Calculated properties

LDA gives Co2VGa (Fm-3m) an energy of formation of -0.35 eV/atom. Experimentally, Co2VGa (Fm-3m) has a formation enthalpy of -113.6 kJ/mol (powder, 298 K, high-temperature direct synthesis calorimetry).

SCAN gives Zn3P2S8 (P-4n2) a lattice constant a of 7.791 Å and a lattice constant c of 9.085 Å. Experiment gives it a = 7.823, c = 9.053 Å (diffraction).

HSE06 predicts that LBO (LiB3O5) (structure from r2SCAN relaxation) has a calculated least direct gap of 8.35 eV. Experimentally, it has a band gap of 7.75 eV (298 K, direct).

BLYP gives rock salt ZrN (Fm-3m) a volume of 12.5 Å³/atom. When ZrN (Fm-3m) is measured, the volume is 11.99 Å³/atom (diffraction).

BEEF-vdW predicts that ZrCl4 (P2/c) has a volume of 30.8 Å³/atom. In experiments on ZrCl4 (P2/c), the volume is 27.82 Å³/atom (diffraction).

revPBE predicts that Li3Al2 (R-3m) has a volume of 16.6 Å³/atom.

r2SCAN+D3 predicts that KEuGeS4 (P21) (remark: without LO-TO splitting) has a top optical phonon of 409 cm-1.

MS2 predicts that alpha-GaF3 has a calculated band gap of 5.51 eV. In experiments on it, the band gap is 9.6 eV (rhombohedral).

vdW-DF3-opt2 gives La2O2(SO4) (C2/c) an energy of formation of -2.90 eV/atom.

rev-vdW-DF2 predicts that B20 FeGe (P213) has a spin moment of Fe of 1.12 μB. When it is measured, the ordered moment is 1 μB (for Fe).

optB88-vdW predicts that iridarsenite (IrAs2) has a volume of 18.1 Å³/atom. Measurements on it find a volume of 17.34 Å³/atom (diffraction).

r2SCAN+D4 predicts that CuAs2O4 (P42/mbc) (remark: without LO-TO splitting) has a top optical phonon of 787 cm-1. Experiment gives it a highest zone-centre phonon of 806.4 cm⁻¹ (tetragonal trippkeite (schafarzikite type), 295 K, Raman spectroscopy).

vdW-DF2 predicts that Cr3Si-type Mo3Al has an energy of formation of -0.22 eV/atom.

vdW-DF-cx predicts that inyoite (CaB3O3(OH)5·4H2O) (remark: it relaxed far from the starting structure) has a volume of 8.2 Å³/atom.

optB86b-vdW gives hcp Re a bulk modulus of 379 GPa. Experiment gives it a bulk modulus of 370 GPa.

HSE06+D3 gives zincospiroffite (Zn2Te3O8) an electronic permittivity of 3.88.